## rock-salt europium monoselenide
rVV10 results
net magnetic moment: 3.48 μB per atom
observed: saturation moment per atom 3.35 μB (NaCl type, 0 K, ferromagnetic state in applied field)

## Cu2O(SO4) in C2/m
DFT (PBE) results
lattice constant a: 9.529 Å
lattice constant b: 6.433 Å
lattice constant c: 7.944 Å
cell angle β: 123.98 degrees
observed: a = 9.355, b = 6.312, c = 7.628 Å (monoclinic dolerophanite, C2/m setting, x-ray diffraction, on the paper's own axes)

## scheelite-type lutetium lithium fluoride
revPBE results
elastic constant C33: 138 GPa
elastic constant C44: 34.4 GPa
elastic constant C66: 23.4 GPa

## γ-trigermanium tetranitride in Fd-3m
r2SCAN+rVV10 results
volume: 9.8 Å³ per atom

## iron monoaluminide in Pm-3m
DFT (PBEsol) results
elastic constant C33: 279 GPa
elastic constant C44: 153 GPa
elastic constant C66: 153 GPa

## Bi6Cu3S10I in Pnma
r2SCAN0 results
calculated band gap: 2.23 eV

## Na2Mg(CO3)2 in R-3
vdW-DF2 results
bulk modulus: 69 GPa
observed: bulk modulus 68.6 GPa (single crystal, synchrotron single-crystal XRD in a diamond-anvil cell)

## LuCoC2 in Amm2
DFT (PBE) results
volume: 11.5 Å³ per atom